Calculated properties

formula  space group  system  method  remark  result  expt.
W2TeO9  P4/mmm  +2% biaxial (001) strain at constant perpendicular cell length  PET-OMAD-S (machine-learned potential)  -  energy relative to the unstrained cell 18.51 meV/atom; mean in-plane stress, positive in tension 9.924 GPa  -
In2GaPAs2  Immm  at 2 GPa  r2SCAN  -  density of states within about 0.2 eV of the Fermi level 0.503 states/eV per atom  -
ordered Ga0.5Al0.5BN2  P-6m2  at 4 GPa  PBE+D3(BJ)  -  mean electron effective mass 0.58 electron masses  -
tetragonal zirconium oxide sulfide  P4/nmm  +2% biaxial (001) strain at constant perpendicular cell length  PBE  doubtful  mean electronic relative permittivity 10.32; long-wavelength refractive index (mean over directions) 3.213  -
FeB-type hafnium monosilicide  -  -  r2SCAN  -  density of states within about 0.2 eV of the Fermi level 0.200 states/eV per atom  -
ordered Cd0.5Zn0.5Se0.5Te0.5  Pmm2  -0.8% isotropic strain within the (100) plane  PBE  -  energy relative to the unstrained cell 1.125 meV/atom; mean in-plane stress, positive in tension -0.643 GPa  -
TiTaC2  P4/mmm  -  PBE  -  elastic Debye temperature 703.3 K  -
ordered Ge0.25Si0.75O2  Cmmm  -  PBEsol  -  lowest optical phonon at the zone centre (negative if imaginary) 200.4 cm⁻¹; mean electronic relative permittivity 3.670; long-wavelength refractive index (mean over directions) 1.916  -
elemental silicon  Pm-3m  -  r2SCAN+D3(BJ)  -  volume 16 Å³ per atom  Si (Fd-3m): volume 20.02 Å³/atom (diffraction)
Ta5P6  P6_3/mcm  +2% axial strain in the [11-20] direction  PBE  -  density of states within about 0.4 eV of the Fermi level 0.421 states/eV per atom; energy relative to the unstrained cell 3.717 meV/atom; uniaxial stress, positive in tension 3.676 GPa  -
Cs6AuCuO2  P-6m2  +1% biaxial strain in the (0001) plane  PBEsol  -  calculated band gap 1.5 eV  -
Nb3Te4  P63/m  -  r2SCAN  -  volume 26 Å³ per atom  volume 25.69 Å³/atom (diffraction)
fcc elemental antimony  Fm-3m  -  PBEsol  -  density of states within about 0.2 eV of the Fermi level 0.690 states/eV per atom; mean Fermi velocity 14.01 10⁵ m/s  -
HgMnF3  Cmcm  -  PBE+U  -  largest spin moment on one atom 4.300 μB  -
ZrSnS2Se2  P3m1  +2% axial strain in the [1-100] direction  PBE+D3(BJ)  -  calculated band gap 0.5 eV  -
Fe3AlB  Pm-3m  -  PBEsol  -  formation energy -0.2 eV per atom  -